compound, space group, system, measured, functional, remark, result
La2Y3ScS9, P3m1, -, -, SevenNet-0+D3(BJ) (machine-learned potential), -, arithmetic mean of the Voigt and Reuss shear moduli 14.44 GPa; polycrystalline Young's modulus (Hill) 40.52 GPa; elastic stiffness constant C11 97.88 GPa; elastic stiffness constant C12 77.08 GPa; elastic stiffness constant C13 61.29 GPa; elastic stiffness constant C33 66.18 GPa
Al3Sc6Cd2Mg, C2/m, on the lattice of MgCd2Sc6In3, -, MACE-MPA-0 (machine-learned potential), -, arithmetic mean of the Voigt and Reuss shear moduli 32.63 GPa; polycrystalline Young's modulus (Hill) 80.36 GPa; ν (Hill average) 0.231; polycrystalline longitudinal sound velocity 5.039 km s⁻¹; transverse acoustic velocity vT in polycrystalline form 2.979 km s⁻¹; θD^el 347.6 K
CoFe2YC, P4/mmm, -, -, DFT (PBEsol), doubtful: the cell is unstable against strain in DFT, arithmetic mean of the Voigt and Reuss shear moduli 90.53 GPa; polycrystalline Young's modulus (Hill) 234.7 GPa; elastic stiffness constant C11 371.1 GPa; elastic stiffness constant C12 130.2 GPa; elastic stiffness constant C13 111.5 GPa; elastic stiffness constant C33 291.8 GPa
Co6FeW, I4/mmm, on the lattice of WFeIr6, -, MACE-MPA-0 (machine-learned potential), -, arithmetic mean of the Voigt and Reuss shear moduli 52.74 GPa; polycrystalline Young's modulus (Hill) 125.6 GPa; ν (Hill average) 0.191; polycrystalline longitudinal sound velocity 4.032 km s⁻¹; transverse acoustic velocity vT in polycrystalline form 2.492 km s⁻¹; θD^el 335.6 K
hcp Sn, P63/mmc, -, "Sn (I41/amd): Poisson's ratio = 0.36, longitudinal speed of sound = 3.32 km/s (polycrystal, 295 K), transverse speed of sound = 1.67 km/s (298 K); Sn (body-centred tetragonal, I41/amd): Young's modulus = 55 GPa; Sn (β, I41/amd): shear modulus = 18 GPa", MACE-MPA-0 (machine-learned potential), -, arithmetic mean of the Voigt and Reuss shear moduli 4.66 GPa; polycrystalline Young's modulus (Hill) 13.53 GPa; ΔE (vs. I4/mmm phase) -4.46 meV atom⁻¹; ν (Hill average) 0.452; polycrystalline longitudinal sound velocity 2.732 km s⁻¹; transverse acoustic velocity vT in polycrystalline form 0.806 km s⁻¹
RuCaN3, Cmcm, -, -, PET-OMat-S (machine-learned potential), -, arithmetic mean of the Voigt and Reuss shear moduli 19.45 GPa; polycrystalline Young's modulus (Hill) 54.73 GPa; ν (Hill average) 0.407; polycrystalline longitudinal sound velocity 5.304 km s⁻¹; transverse acoustic velocity vT in polycrystalline form 2.100 km s⁻¹; θD^el 295.4 K
Pb3PdBa, I4mm, -, -, hybrid DFT (HSE06), -, arithmetic mean of the Voigt and Reuss shear moduli 14.41 GPa; polycrystalline Young's modulus (Hill) 39.38 GPa; elastic stiffness constant C11 63.90 GPa; elastic stiffness constant C12 40.01 GPa; elastic stiffness constant C13 42.46 GPa; elastic stiffness constant C33 65.96 GPa
La3Rh2ZnGa2, Cm, -, -, PET-OMat-S (machine-learned potential), -, arithmetic mean of the Voigt and Reuss shear moduli 13.72 GPa; polycrystalline Young's modulus (Hill) 38.03 GPa; maximum phonon frequency at Γ (simulation cell) 167.1 cm-1; energy relative to the Amm2 ordering -2.799 meV atom⁻¹; ν (Hill average) 0.386; polycrystalline longitudinal sound velocity 3.183 km s⁻¹
Sc6PAs5, C2/m, -, -, PET-MAD-S 1.6 (machine-learned potential), -, arithmetic mean of the Voigt and Reuss shear moduli 61.16 GPa; polycrystalline Young's modulus (Hill) 150.0 GPa; ν (Hill average) 0.227; polycrystalline longitudinal sound velocity 6.133 km s⁻¹; transverse acoustic velocity vT in polycrystalline form 3.646 km s⁻¹; θD^el 440.5 K
RuSrTeO6, P-31m, -, -, MACE-MPA-0+D3(BJ) (machine-learned potential), -, arithmetic mean of the Voigt and Reuss shear moduli 31.42 GPa; polycrystalline Young's modulus (Hill) 82.67 GPa; maximum phonon frequency at Γ (simulation cell) 550.2 cm-1; energy relative to the P312 ordering 122.4 meV atom⁻¹; ν (Hill average) 0.316; polycrystalline longitudinal sound velocity 4.783 km s⁻¹
CdSiCl6, R-3, -, -, PET-MAD-S 1.6 (machine-learned potential), -, arithmetic mean of the Voigt and Reuss shear moduli 19.05 GPa; polycrystalline Young's modulus (Hill) 48.27 GPa; elastic stiffness constant C11 55.56 GPa; elastic stiffness constant C12 16.78 GPa; elastic stiffness constant C13 23.76 GPa; elastic stiffness constant C33 77.03 GPa
HfAg2SSe2, C2/m, -, -, MACE-MPA-0 (machine-learned potential), -, arithmetic mean of the Voigt and Reuss shear moduli 11.88 GPa; polycrystalline Young's modulus (Hill) 31.48 GPa; ν (Hill average) 0.325; polycrystalline longitudinal sound velocity 2.629 km s⁻¹; transverse acoustic velocity vT in polycrystalline form 1.338 km s⁻¹; θD^el 154.0 K
BaLi2GeO4, I-42m, -, -, DFT (PBEsol), -, arithmetic mean of the Voigt and Reuss shear moduli 36.08 GPa; polycrystalline Young's modulus (Hill) 94.71 GPa; elastic stiffness constant C11 141.9 GPa; elastic stiffness constant C12 65.66 GPa; elastic stiffness constant C13 57.83 GPa
SrLa2S2F4, I4/mmm, -, -, SevenNet-0+D3(BJ) (machine-learned potential), -, arithmetic mean of the Voigt and Reuss shear moduli 38.77 GPa; polycrystalline Young's modulus (Hill) 101.1 GPa; elastic stiffness constant C11 136.7 GPa; elastic stiffness constant C12 49.74 GPa; elastic stiffness constant C13 67.11 GPa; elastic stiffness constant C33 132.3 GPa
Al3Sc4N7, R3m, -, -, PET-OMAD-S (machine-learned potential), -, arithmetic mean of the Voigt and Reuss shear moduli 155.4 GPa; polycrystalline Young's modulus (Hill) 377.9 GPa; elastic stiffness constant C11 446.6 GPa; elastic stiffness constant C12 118.7 GPa; elastic stiffness constant C13 94.57 GPa; elastic stiffness constant C33 485.4 GPa
GaAlY2ScN5, Cm, -, -, PET-OMat-S (machine-learned potential), -, arithmetic mean of the Voigt and Reuss shear moduli 42.54 GPa; polycrystalline Young's modulus (Hill) 114.4 GPa; ν (Hill average) 0.345; polycrystalline longitudinal sound velocity 6.289 km s⁻¹; transverse acoustic velocity vT in polycrystalline form 3.061 km s⁻¹; θD^el 422.4 K